{"formula": "Ir4Cu2Ga9", "sg": "R3", "case": "interstitial He", "xc": "DFT-r2SCAN", "change of the cell's net moment with one He atom added [μB]": 0.00}
{"formula": "HgBe3Te4", "sg": "P-4m2, No. 115", "case": "point defect H_i", "xc": "the study of a defect (r²SCAN+rVV10, against HSE06's band edges)", "defect's formation energy in mid-gap, under the growth that favours it [eV]": 1.71}
{"formula": "Ba3PtZrS6", "sg": "Cc, No. 9", "xc": "DFT-r2SCAN", "shear modulus [GPa]": 25, "Young's modulus [GPa]": 63}
{"formula": "BiTeI", "sg": "P3m1, No. 156", "xc": "r²SCAN+D4", "volume [Å³/atom]": 39}
{"formula": "FeCoSb", "sg": "F-43m", "case": "compare: mixture", "xc": "DFT (LDA)", "volume in LDA [Å³ per atom]": 15.05, "formation energy in LDA [eV per atom]": 0.053, "largest moment on an atom in LDA [μB]": 2.65}
{"formula": "FeGa", "sg": "C2/m, No. 12", "experimental value": "FeGa (R-3m): volume = 13.33 Å³/atom (diffraction)", "xc": "DFT-r2SCAN", "volume [Å³/atom]": 13}
{"formula": "SrSc3InO2", "sg": "P4/nmm, No. 129", "xc": "DFT-r2SCAN", "density [g/cm³]": 4.57, "energy above competing phases [meV/atom]": 99, "cohesive energy [eV/atom]": 5.10, "states at Fermi level [per eV per atom]": 0.53}
{"formula": "Mg5Tl3", "sg": "P63/mcm, No. 193", "xc": "DFT-r2SCAN", "net magnetic moment [μB/atom]": 0.0}
{"formula": "BaAg2SiO4", "sg": "I222, No. 23", "xc": "r²SCANh", "calculated band gap [eV]": 1.9}
{"formula": "CrPt4Ga2", "sg": "Ibam, No. 72", "xc": "DFT-r2SCAN", "formation energy [eV/atom]": -0.5}
{"formula": "GeSbAsO6", "sg": "P3", "xc": "r²SCAN+rVV10", "net magnetic moment [μB/atom]": 0.0}
{"formula": "B20 MnSi", "experimental value": "saturation moment per atom = 0.2 μB (magnetization measurement)", "xc": "DFT-r2SCAN", "net magnetic moment [μB/atom]": 1.0}
{"formula": "MgPt3Sn5", "sg": "Imm2, No. 44", "xc": "DFT-PBEsol", "density [g/cm³]": 10.23, "energy above competing phases [meV/atom]": -25, "states at Fermi level [per eV per atom]": 0.32}
{"formula": "(001) LaBi10CuTa4O28 surface", "sg": "P1, No. 1", "xc": "DFT-r2SCAN", "surface energy [J/m2]": 0.5}
{"formula": "La7Rh6", "sg": "P63/m, No. 176", "xc": "DFT-r2SCAN", "bulk modulus [GPa]": 61}
{"formula": "(100) Ni3Ge2Si surface", "sg": "P21/c, No. 14", "xc": "RPBE", "remark": "on (100), next to Ge and Ni", "energy of H2's fragments side by side in RPBE [eV]": 0.67}
{"formula": "Hf2SnSi", "sg": "Pmma", "xc": "DFT-r2SCAN", "density [g/cm³]": 10.64, "energy above competing phases [meV/atom]": 179, "cohesive energy [eV/atom]": 5.64, "states at Fermi level [per eV per atom]": 0.37}
{"formula": "Ni6BP2", "sg": "P-62m", "xc": "DFT-r2SCAN", "volume [Å³/atom]": 10}
{"formula": "InGaO3", "sg": "C2/c", "xc": "DFT-r2SCAN", "formation energy [eV/atom]": -2.0}
{"formula": "WCo3Ge4", "sg": "R3, No. 146", "xc": "DFT-r2SCAN", "shear modulus [GPa]": 64, "Young's modulus [GPa]": 171}
{"formula": "Mg5Pd2Pt4Hg", "sg": "P4/mmm, No. 123", "xc": "DFT-r2SCAN", "density [g/cm³]": 11.53, "energy above competing phases [meV/atom]": 15, "cohesive energy [eV/atom]": 4.10, "states at Fermi level [per eV per atom]": 0.20}
{"formula": "Ba4Ti3O10", "sg": "Cmce, No. 64", "xc": "DFT-HSE06", "formation energy [eV/atom]": -3.2}
{"formula": "LiSrCaMg2AlN4", "sg": "P2/m, No. 10", "xc": "DFT-HSE06", "calculated band gap [eV]": 3.4}
{"formula": "SrLaMgHfO5F", "sg": "P21, No. 4", "xc": "DFT-HSE06", "calculated band gap [eV]": 6.4}